Simulation summary

Q: What does r²SCAN+rVV10 give for Pd3Nb2Se8 in Pbam (remark: doubtful: it includes the strain energy of another functional's geometry)?
A: The heat of formation is -0.70 eV/atom.

Task: estimate the r2SCAN result for Ba2LaTaO6 in R-3 (+4.5% biaxial strain in the (0001) plane).
Answer: energy relative to the unstrained structure 45.26 meV per atom and ⟨σ_∥⟩ (tension positive) 9.550 GPa

Q: What does SevenNet-0 (machine-learned potential) give for monoclinic TaWMo₂P₄ in Cm (-1% biaxial strain parallel to (100))?
A: The energy relative to the unstrained structure is 3.243 meV per atom and the ⟨σ_∥⟩ (tension positive) is -3.529 GPa.

Q: What does HSE06@PBE give for tetragonal PbZnO₂ in P4mm (+2.4% [110] uniaxial strain, lateral dimensions fixed)?
A: The calculated lowest direct band-gap energy E_dir is 3.072 eV.

Task: estimate the revPBE result for hexagonal TaW₂Mo₂C₅ in P6̄m2 (ordered, space group P6̄m2, 7% unlike pairs) (remark: doubtful: it includes the strain energy of another functional's geometry).
Answer: heat of formation -0.20 eV/atom

Task: estimate the r2SCAN result for zincblende aluminium nitride.
Answer: average high-frequency dielectric constant 4.256, long-wavelength refractive index n_∞ averaged over polarisation directions 2.063 and double refraction (n_e − n_o) 0.000
When it is measured, the electronic permittivity is 4.2 (zinc blende). When AlN (P63mc) is measured, the refractive index is 2.15 (infrared).

Task: estimate the LDA result for Ag (metallic silver).
Answer: bulk modulus B 135 GPa
In the lab, Ag (Fm-3m) shows a bulk modulus of 101 GPa.

Q: What does PBEsol give for YScSi2O7 in C2/m (C2 order with 67% unlike pairs) (remark: doubtful)?
A: The m_h* (harmonic average over directions) is 2.801 m_0.

Q: What does LDA give for orthorhombic Ge₃SiO₈ in Immm (under uniaxial strain of -2.4% in the [100] direction)?
A: The m_h* (harmonic average over directions) is 1.335 m_0, the energy relative to the unstrained structure is 8.119 meV per atom and the stress along the uniaxial loading direction (positive for tension) is -12.64 GPa.

Q: What does PBE0@PBE give for orthorhombic BiSeCl (bismuth selenide chloride) in Pnma (at a pressure of 3 GPa) (remark: doubtful: the cell's symmetry or starting geometry may have kept it from a lower structure)?
A: The calculated lowest direct band-gap energy E_dir is 3.167 eV.

Task: estimate the PBE result for HfSn3O8 in P-4m2 (at 4 GPa).
Answer: lattice parameter along the a axis 3.576 Å, c-axis lattice parameter 10.75 Å, mass per unit volume 8.002 g/cm^3, average nearest-neighbor distance ⟨d_NN⟩ 2.045 Å, minimum distance from O to its nearest neighbors 2.034 Å and maximum first-shell O–neighbour separation r_max 2.052 Å

Task: estimate the LDA result for cubic PdFe in Pm3̄m (at the lattice parameters of CoFe).
Answer: calculated bandgap 0.00 eV

Q: What does HSE06@PBE give for rhombohedral SnSiO₄ in R3̄m (at a pressure of 2 GPa)?
A: The calculated lowest direct band-gap energy E_dir is 4.904 eV.

Task: estimate the PBE+D3 result for tetragonal In₃GaP₄ in P4̄m2 (-0.8% biaxial strain parallel to (001)).
Answer: mean atomic volume 24.3 Å³ per atom

Q: What does PBEsol+D3(BJ) give for orthorhombic In₃P₂As in Pmn2₁ (remark: doubtful: it includes the strain energy of another functional's geometry)?
A: The energy per atom referenced to the Pmm2 atomic arrangement is -0.593 meV per atom.

Q: What does PET-OMat-S (machine-learned potential) give for hexagonal PbGe₃ in P6̄m2?
A: The single-crystal elastic constant C44 is 17.90 GPa, the isotropic Poisson ratio (VRH) is 0.295, the longitudinal wave velocity of the polycrystalline aggregate is 3.433 km s⁻¹, the transverse elastic wave velocity in the polycrystal is 1.852 km s⁻¹ and the Debye temperature derived from elastic moduli is 201.5 K.